DFT results

With HSE06, we obtain for the (001) surface of ScPd4As2 (P42/mnm) (4.0 Å film) a calculated E_gap of 0.00 eV.
With HSE06, we obtain for Cs2AgFeCl6 double perovskite (remark: not the ground state) a calculated E_gap of 2.04 eV. In the lab, it shows a band gap of 1.6 eV (cubic double perovskite, UV-Vis diffuse reflectance).
Calculations on a (10-10) slab of strontium magnesium sulfide (Sr2MgS3) (P-3m1) (3.5 Å thick film) with HISS yield a calculated E_gap of 1.88 eV.
With HSE06, we obtain for a (10-10) slab of palladium gallium oxide (PdGaO2) (R-3m) (8.4 Å thick film) a calculated E_gap of 0.00 eV.
Calculations on cadmium zinc selenide (CdZn2Se3) (P21/m) with r²SCAN+D4 yield a calculated E_gap of 1.58 eV.
Calculations on a nanosheet of tin oxide (SnO2) (P-3m1) (3-layer stack) with HSE06@PBE yield a calculated E_gap of 3.88 eV. Experimentally, bulk SnO2 (phase not stated) has a band gap of 3.5 eV (before swift heavy ion irradiation).
With HSE06, we obtain for Zn3Cd3SeSTe4 (Cm) a calculated E_gap of 1.60 eV.
With HSE12+SOC, we obtain for a slab cut parallel to the (001) plane of Y5Ir2 intermetallic (thickness: approx. 7 Å) a calculated E_gap of 0.00 eV.
With HISS+SOC, we obtain for thallium copper hafnium selenide (Tl2Cu2HfSe4) (C2/m) a calculated E_gap of 1.15 eV.
With DD-r²SCANH, we obtain for Ba5BiSbO2 (Cm) a calculated E_gap of 1.75 eV.
With HSE06, we obtain for a (010) slab of RhCu5Al6 intermetallic (Cmmm) (12.6 Å thick film) a calculated E_gap of 0.00 eV.
With PBEsol, we obtain for a (001) slab of Au5Ag6Zn intermetallic (Immm) (18.1 Å thick film) a calculated E_gap of 0.00 eV.
With HSE06, we obtain for strontium magnesium chromium nitride (SrMg2CrN4) (Pmn21) a calculated E_gap of 2.80 eV.
With HSE06, we obtain for a (10-10) film of Ba2YS3 (about 14 Å thick (on the ordered crystal's own axes), with Pb for the outermost Ba) a calculated E_gap of 0.00 eV.
With HSE06, we obtain for Ni6SnTeSe (I4mm) a calculated E_gap of 0.00 eV.
Calculations on a (110) slab of MnCo2Ga3 intermetallic (P4/mmm) (3.9 Å thick film) with PBEsol+DMFT yield a calculated E_gap of 0.00 eV.